First-principles data

In experiments on unstrained CoB (Pnma), the volume is 7.86 Å³/atom (diffraction). Calculations on cobalt monoboride (CoB) (I4_1/amd) (-0.5% isotropic strain within the (001) plane) with HSE06 hybrid DFT yield a volume of 7.5 Å³ per atom.
Calculations on Mg2LaAu2Ga2 (R-3m) with DFT (PBEsol) yield a volume of 20.9 Å³ per atom.
With rev-vdW-DF2, we obtain for krypton (Kr) (Im-3m) a volume of 46.5 Å³ per atom.
With r2SCAN meta-GGA, we obtain for MoFe4Au (F-43m) (-2% isotropic strain within the (001) plane) (remark: doubtful) a volume of 12.9 Å³ per atom.
With r2SCAN meta-GGA, we obtain for tetragonal barium tungsten oxide (uniaxial [001] strain of -3.6%) a volume of 16.6 Å³ per atom.
With CHGNet 0.3.0+D3(BJ) (machine-learned potential), we obtain for MgAg2ZrSe4 (I-4) (+1.2% isotropic strain within the (001) plane) a volume of 27.1 Å³ per atom.
Calculations on Mg2Zn4SeTe5 (P3m1) with HSE06 hybrid DFT yield a volume of 29.4 Å³ per atom.
Calculations on Fe4CoSn4 (I4/m) with DFT (PBEsol) yield a volume of 17.0 Å³ per atom.